DFT results

compound, symmetry, system, functional, calculated bandgap energy [eV], experimental value
AlCu2Hf(10-10) surface, P63/mmc, 7.2 Å slab, HSE06, 0.00, -
wurtzite aluminum phosphide(11-20) surface, P63mc, 11.6 Å slab, LDA, 1.81, "bulk AlP (F-43m): band gap 2.45 eV (300 K, indirect absorption edge)"
InRu4Sc5, P4/mmm, -, HSE06, 0.00, -
Ca2Ni(001) surface, Cmcm, 4.0 Å slab, PBEsol, 0.00, -
AsNa3Sb2Sr3, P-62m, -, DD-r2SCANH, 1.99, -
YLuCl2Br4, C2, -, HSE12s, 5.22, -
O2RbSb(001) surface, C2/c, 7.0 Å slab, r2SCAN, 2.54, -
AgPt, P4/nmm, -, HSE06, 0.00, -